| Crystal | Space group | Case | Functional | Remark | Result | expt. |
|---|---|---|---|---|---|---|
| CaVSi2O6 | C2/c | - | r2SCAN | - | enthalpy of formation -3.01 eV per atom | - |
| Mn2VMoO6 | P1 | - | r2SCAN+U | - | computed energy band gap 0.76 eV | - |
| LiBeCl3 | Cc | - | r2SCAN0 | - | enthalpy of formation -1.82 eV per atom | - |
| AIS | R-3m | - | r2SCAN+rVV10 | - | valence-band-edge weight projected onto sulfur p orbitals 70 %; Ag-d weight at the VB edge 25 % | - |
| Ga5As3Te3 | Cm | - | PBE | - | magnetic moment per atom 0.00 μB per atom | - |
| K2S3O10 | C2 | - | PBE | - | enthalpy of formation -1.49 eV per atom | - |
| NbS2Cl2 | C2/m | - | r2SCAN | - | average volume per atom 23.0 Å3/atom | volume = 21.75 Å³/atom (diffraction) |
| Ho5Ni3Be | C2/m | - | r2SCAN | 4f moments left out | magnetic moment per atom 0.06 μB per atom | - |
| RbCdAs | P63/mmc | - | a fit to the RPA's screening (on r2SCAN's bands) | - | range-separation parameter μ 1.10 Å⁻¹ | - |
| indium monoselenide | I-42d | - | vdW-DF3-opt2 | - | D_calc 5.40 g/cc; energy above the lowest-energy combination of other phases 104 meV atom⁻¹ | InSe (phase not stated): density = 5.55 g/cm³ |
| Nb3Fe8Al9 | P4/mmm | - | r2SCAN | - | largest atomic magnetic moment 2.02 μ_B; volume magnetization μ0M 0.00 T; abs(P(EF)) 0.0 %; ferromagnetic stabilization energy relative to the lowest competing magnetic order -46.2 meV per magnetic atom | - |
| K2LiAlH6 | R-3m | - | r2SCAN | - | magnetic moment per atom 0.00 μB per atom | - |
| Cs2CuSb | Cmcm | temperature: 300, doping: 20 | a relaxation time of 10 fs in r2SCAN with spin-orbit coupling | - | doping-optimized n-type power factor at 300 K for a 10 fs scattering time 24.1 μW/(cm K²); peak thermoelectric power factor (PF) for holes at 300 K with a constant relaxation time of 10 fs 9.5 μW/(cm K²) | - |
| KCuF4 | Cmc21 | - | r2SCAN+rVV10 | - | magnetic moment per atom 0.00 μB per atom | - |
| Rb2MnTiCl6 | Pmma | - | r2SCAN+U+rVV10 | - | D_calc 3.09 g/cc; energy above the lowest-energy combination of other phases -4 meV atom⁻¹ | - |
| YAlO | P4/nmm | - | PBE | - | enthalpy of formation -2.00 eV per atom | - |
| Gd2Ni2Pb | P4/mbm | - | r2SCAN | - | K0 83 GPa | - |
| tungsten trifluoride | Im-3 | - | r2SCAN+U+rVV10 | - | largest atomic magnetic moment 1.50 μ_B; volume magnetization μ0M 0.00 T; ferromagnetic stabilization energy relative to the lowest competing magnetic order -18.3 meV per magnetic atom | - |
| TiV2C2 | R-3m | - | r2SCAN | - | magnetic moment per atom 0.00 μB per atom | - |
| CrReO5 | P4/n | - | r2SCAN+U | - | average volume per atom 12.5 Å3/atom | - |
| Li2Sb | P-62m | - | PBE | - | computed energy band gap 0.00 eV | - |
| BaZn2P2 | Pnma | - | HSE06 | - | computed energy band gap 0.94 eV | - |
| LiRhSiO4 | Imma | element: Li, temperature: 1200, vacancies: 2 | PET-MAD, by classical dynamics | - | log₁₀ σ_Li (ionic, 1200 K, 2% of Li sites vacant, universal-potential MD, value or upper limit) -0.99 S/cm; Arrhenius activation energy of lithium diffusivity with 2% of lithium sites unoccupied from MD simulations using a foundation potential 0.59 eV | - |
| LaCuAs2 | P4/nmm | - | r2SCAN | - | magnetic moment per atom 0.00 μB per atom | - |
| RbRuSe2 | C2/c | - | r2SCAN | - | largest atomic magnetic moment 1.11 μ_B; volume magnetization μ0M 0.00 T; ferromagnetic stabilization energy relative to the lowest competing magnetic order -46 meV per magnetic atom | - |
| W2FeCoSi2 | Ama2 | no spin | r2SCAN | - | D_calc 12.40 g/cc; cohesive energy 6.03 eV per atom; DOS at the Fermi level 0.722 per eV per atom | - |
| Ta2OsPtSn2 | P-4m2 | spin polarisation off | r2SCAN | - | computed energy band gap 0.53 eV | - |
| CdMnV2O6 | Pmma | - | PBE+U | - | average volume per atom 16.1 Å3/atom | - |
| ScFe2P2 | I4/mmm | - | r2SCAN | - | D_calc 5.75 g/cc; cohesive energy 4.87 eV per atom; DOS at the Fermi level 0.46 per eV per atom | - |
| Na2WBr6 | R-3 | - | r2SCAN+rVV10 | - | largest atomic magnetic moment 1.33 μ_B; volume magnetization μ0M 0.09 T; ferromagnetic stabilization energy relative to the lowest competing magnetic order 2 meV per magnetic atom | - |
| YSCl | Pmmn | - | HSE06 | - | computed minimum direct band gap 3.90 eV | - |
| FeNiGe | Pnma | - | PBE | - | D_calc 8.42 g/cc; energy above the lowest-energy combination of other phases 67 meV atom⁻¹; cohesive energy 4.61 eV per atom; DOS at the Fermi level 0.78 per eV per atom | - |